DFT results

With PBEsol+DMFT, we obtain for hexagonal Y3FeInS7 in P63 (at the lattice parameters of La3FeInS7) a largest paramagnetic-state d-shell local moment at long times of 3.738 μ_B and a largest unscreened (instantaneous) d-shell local moment of 3.784 μ_B.

With DFT-LDA, we obtain for cubic NpSn3 in Pm-3m (biaxially strained by +4.5% in the (001) plane, cell otherwise fixed) a total magnetic moment per atom of 0.00 μB per atom.

Calculations on tetragonal Mn5Pt4Au in P4/mmm (spins antiparallel between neighbouring (110) planes) with GGA-PBEsol yield a V/N of 14.2 Å³ per atom.

With BEEF-vdW, we obtain for BaSrHgSn in F-43m a G_Hill of 19.01 GPa, a Hill-averaged Young's modulus of 45.89 GPa, a C11 of 51.24 GPa, a C12 of 13.55 GPa and a C44 of 19.11 GPa.

Calculations on rhombohedral PdPbI6 in R-3m with rev-vdW-DF2 yield an E_form of -0.59 eV/atom.

Calculations on trigonal In3Y4BN8 in P3m1 with HSE06 hybrid DFT yield a V/N of 15.8 Å³ per atom.

Calculations on hexagonal CeNiCd in P-62m with r2SCAN meta-GGA yield a length of lattice vector a of 7.383 angstrom, a lattice parameter c of 3.879 angstrom, a density of 8.468 g cm⁻³ and an average nearest-neighbour interatomic distance of 2.793 angstrom.

With SCAN+rVV10, we obtain for orthorhombic In2TeSe in Fmmm (-0.75% biaxial strain parallel to (010)) a V/N of 29.8 Å³ per atom.

Calculations on tetragonal USeAs in P4/nmm with mBEEF yield a density of states within about 0.2 eV of the Fermi energy of 0.801 states/eV per atom, a spin polarization P close to the Fermi level of 84.03 % and a maximum spin magnetic moment on a single atom of 2.539 μ_B. In the lab, USeAs (P4/nmm) shows an ordered moment of 1.5 μB (ZrSiS type, for U).

Calculations on orthorhombic Co5CuIn6 in Cmmm with TM yield a total magnetic moment per atom of 0.28 μB per atom.

With r2SCAN meta-GGA, we obtain for trigonal Zr2PdLi3Al2 in P3m1 (at the lattice parameters of Zr2PdCu3Al2) an average nearest-neighbour interatomic distance of 2.583 angstrom and a ⟨d⟩ from the Li site to its 11 NNs of 2.717 angstrom.

Calculations on hexagonal In3AlB8 in P6/mmm with PET-MAD-S 1.6 (machine-learned potential) yield a V/N of 11.0 Å³ per atom.

Calculations on Y3NiZn2Al3 in P-62m (+1% uniaxial strain along [0001]) with MACE-MPA-0 (machine-learned potential) yield a V/N of 19.9 Å³ per atom.

Calculations on hexagonal CsHfBr3 in P63/mmc with r2SCAN meta-GGA yield a V/N of 32.8 Å³ per atom.

With PET-OMat-S (machine-learned potential), we obtain for tetragonal PbHgS2 in P4/mmm (remark: without LO-TO splitting) a highest-frequency Γ mode without LO–TO splitting of 202 cm^-1.

Calculations on cubic Rb2PdH6 in Fm-3m (-0.5% biaxial strain parallel to (001)) with PBEsol0 yield a computed minimum direct band gap of 5.176 eV, a strain energy per atom of 0.070 meV per atom and an average in-plane stress (tensile positive) of -0.132 GPa.

With r2SCAN meta-GGA, we obtain for cubic LiAg3HfTe4 in P-43m a B_0 of 29 GPa.

With r²SCAN+rVV10, we obtain for Zr2Ni4GaSb in P-3m1 (+2% uniaxial strain along [1-100], other dimensions held) a density of states within about 0.2 eV of the Fermi energy of 0.518 states/eV per atom.

Calculations on tetragonal MgC4O4 in I41/amd with HSE06 hybrid DFT yield a density of 2.209 g cm⁻³, an average nearest-neighbour interatomic distance of 1.328 angstrom, a length of lattice vector a of 6.258 angstrom, a lattice parameter c of 10.47 angstrom and a ⟨d⟩ from the Mg site to its 4 NNs of 2.027 angstrom.

With GGA-PBEsol, we obtain for tetragonal YGe2 in I41/amd (-1% biaxial strain parallel to (001)) a density of states within about 0.2 eV of the Fermi energy of 0.345 states/eV per atom, a strain energy per atom of 2.165 meV per atom and an average in-plane stress (tensile positive) of -1.660 GPa.

With rVV10, we obtain for tetragonal TaNbS in P4mm a V/N of 17.9 Å³ per atom.

With MS1, we obtain for triclinic C8H10N2O6 in P1 an electron band mass of 4.81 m_e.

Calculations on Cd2Pb2SbPAs2 in P1 with r2SCAN meta-GGA yield a computed band-gap energy of 0.00 eV.

With GGA-PBEsol, we obtain for tetragonal NbIr2Al3 in P4/mmm (at the lattice parameters of NbNi2Al3) a B_0 of 289 GPa.

With PET-OMat-S (machine-learned potential), we obtain for monoclinic MnWSe4 in P2/c (remark: without LO-TO splitting) a highest-frequency Γ mode without LO–TO splitting of 266 cm^-1.

With SCAN+rVV10, we obtain for tetragonal La2BiAs in P4/mmm a density of states within about 0.2 eV of the Fermi energy of 0.081 states/eV per atom.

With HISS, we obtain for rhombohedral W2Se3Te in R3m a computed band-gap energy of 1.20 eV.

Calculations on tetragonal copper aluminum telluride in I-42d (-1.5% axial strain in the [001] direction) with HSE06 hybrid DFT yield a computed band-gap energy of 2.20 eV. In experiments on unstrained CuAlTe2 (I-42d), the band gap is 2.06 eV.

Calculations on tetragonal TaZnGa2 in P4/mmm (at the lattice parameters of TaZnAl2) with GGA-PBEsol yield a density of states within about 0.2 eV of the Fermi energy of 0.497 states/eV per atom.

Calculations on 1T-hafnium diselenide in P-3m1 (applied [11-20]–[1-100] shear of +1.12%) with evGW@r²SCAN yield a computed minimum direct band gap of 2.623 eV. When unstrained HfSe2 (1T, P-3m1) is measured, the smallest direct gap is 2.02 eV (reflectivity).

With r²SCAN+D3(BJ), we obtain for monoclinic C2H4N4 in P21/c a V/N of 10.2 Å³ per atom. Measurements on C2H4N4 (P21/c) find a volume of 8.62 Å³/atom (14 K, diffraction).

With SevenNet-l3i5 (machine-learned potential), we obtain for tetragonal V3B2 in P4/mbm (biaxially strained by +1.6% in the (001) plane, cell otherwise fixed) a strain energy per atom of 9.348 meV per atom and an average in-plane stress (tensile positive) of 9.150 GPa.